GaTe, sheet, +1% biaxial strain in its plane by r²SCAN → calculated band gap 1.77 eV
YLaF6 [P2/m, No. 10] by PBE0 → calculated band gap 10.05 eV
TiPtS4 [P2/m] by GLLB-SC → calculated band gap 0.67 eV
W2HfS6 [P3m1] by PBE+D3(BJ) → calculated band gap 0.00 eV
GeSi2N4 [Cc, No. 9], +1.6% uniaxial strain along [100], other dimensions held by GGA-PBE → calculated band gap 3.08 eV
TiSi2GeO8 [P-1, No. 2], at 8 GPa by PBE0 → calculated band gap 4.31 eV
ZnBaOSe [Pm, No. 6], -3% biaxial strain in the (001) plane by HSE03 → calculated band gap 1.49 eV
ordered Ge0.75Si0.25O2 [R-3, No. 148], -1.2% biaxial strain in the (0001) plane by HSE06@PBE → calculated band gap 3.55 eV
ordered Ta0.5Nb0.5N [Pm, No. 6] by GGA-PBE → calculated band gap 0.00 eV
zinc-blende FeO, on the lattice of ZnO by HSE06 → calculated band gap 0.00 eV
ordered W0.5Mo0.5Se2, freestanding sheet, +4.5% biaxial strain in its plane by GFN1-xTB (tight binding) → calculated band gap 1.01 eV
Ni4YB [P6/mmm, No. 191] by GGA-PBE → calculated band gap 0.00 eV; vs measured: band gap = 0 eV (a metal, no gap)
Nb2Zr2HfC2N3 [Imm2, No. 44], +0.8% uniaxial strain along [100] by GGA-PBEsol → calculated band gap 0.00 eV
NiK2As2 [Cmcm, No. 63], +2.4% biaxial strain in the (100) plane by HSEsol → calculated band gap 1.62 eV
Al2YLaO6 [I-42m, No. 121], -4.5% uniaxial strain along [001], other dimensions held by HSE06 → calculated band gap 5.46 eV
TiMoN2 [P3m1] by HSEsol → calculated band gap 0.00 eV